With B3LYP, we obtain for Cu2AlGaO4 in P-3m1 a calculated smallest direct gap of 4.551 eV. With MACE-MPA-0+D3(BJ) (machine-learned potential), we obtain for CdZnSe2 in P63mc a formation energy of -0.61 eV per atom. With PET-OMat-S (machine-learned potential), we obtain for a 2D sheet of SSeW a formation energy of -0.55 eV per atom. With DFT-PBEsol, we obtain for AlLi2Ru in F-43m an elastic constant C44 of 66.71 GPa, a Poisson's ratio (Hill average) of 0.302, a longitudinal speed of sound in a polycrystal of 5.673 km/s, a transverse speed of sound in a polycrystal of 3.021 km/s and an elastic Debye temperature of 426.8 K. Calculations on Fe2SSe in P4mm with DFT (LDA) (remark: doubtful) yield a formation energy of -0.48 eV per atom. With DFT-PBEsol, we obtain for LiNO3 (lithium nitrate) in R-3c ([11-20] axis strained uniaxially by -0.5%) (remark: without LO-TO splitting) a highest zone-center phonon of 1412 cm⁻¹. When unstrained LiNO3 (R-3c) is measured, the highest zone-centre phonon is 1385 cm⁻¹ (single crystal, polarized Raman spectroscopy). With DFT (LDA), we obtain for cuprite-type silver(I) oxide in Pn-3m a volume of 16.6 Å³ per atom. As measured, it has a volume of 17.98 Å³/atom (diffraction). Calculations on Ni5Au7AgIn3 in Amm2 with r2SCAN+rVV10 (remark: doubtful: it includes the strain energy of another functional's geometry) yield a formation energy of 0.01 eV per atom. With DFT-r2SCAN, we obtain for CoO4Ti2 in Fd-3m a magnetic moment of 0.14 μB per atom. With DFT (LDA), we obtain for CdMgSe3Zn in P3m1 a volume of 25.0 Å³ per atom. Calculations on Cl2CsNa in Cmcm with DFT-r2SCAN yield a lattice constant a of 4.358 Å, a lattice constant b of 20.14 Å, a lattice constant c of 5.619 Å, a density of 3.054 g/cm³ and a mean distance to the nearest neighbour of 2.912 Å. With PBE0, we obtain for HgO in Imm2 (remark: doubtful: the step to a band edge, which was taken from another method's bands, may not hold here) a calculated smallest direct gap of 1.390 eV. With DFT-PBEsol, we obtain for perovskite-type rubidium niobate in Amm2 ((001) plane strained biaxially by -1.5%) a longest distance from O to its first shell of neighbours of 1.978 Å and a strain normal to the (001) plane of 0.931 %. With DFT-PBE, we obtain for BaFe2HfO6 in R3 a calculated band gap of 1.06 eV. Calculations on CSi5 in Imm2 with PET-OMat-S (machine-learned potential) yield a volume of 16.5 Å³ per atom. With DFT-PBE, we obtain for CuGaH6K2 in Fm-3m (under 3 GPa) a density of states within about 0.2 eV of the Fermi level of 0.107 states/eV per atom.